Simulation summary

* rutile GeO2 [P42/mnm]: HSE06@PBE calculated band gap 2.96 eV [experiment: band gap 4.68 eV (rutile, 10 K, optical absorption)]
* RbZn4As3 [P4/mmm], +0.8% uniaxial strain along [110]: PBEsol+D3(BJ) calculated band gap 0.00 eV [experiment: unstrained RbZn4As3 (P4/mmm): band gap 0.58 eV (polycrystal, Arrhenius fit of intrinsic resistivity above 595 K)]
* paraguanajuatite (Bi₂Se₃): LAK calculated band gap 0.72 eV [experiment: band gap 0.27 eV (tetradymite, 298 K)]
* Sr₂NbWO₆ (strontium niobium tungsten oxide) [P4/m], at 4 GPa: r2SCAN calculated band gap 0.00 eV
* Ga2B3N3As2 [Cm], on the lattice of Ga2B3N3P2: PBE calculated band gap 0.45 eV
* SnSiO₄ [Cmmm], on the lattice of TiSiO4: WC calculated band gap 3.08 eV
* ScInO₃ (scandium indium oxide) [R32], +0.8% uniaxial strain along [11-20]: WC calculated band gap 2.80 eV
* BaSrPI [R3m]: HSE06@PBE calculated band gap 2.14 eV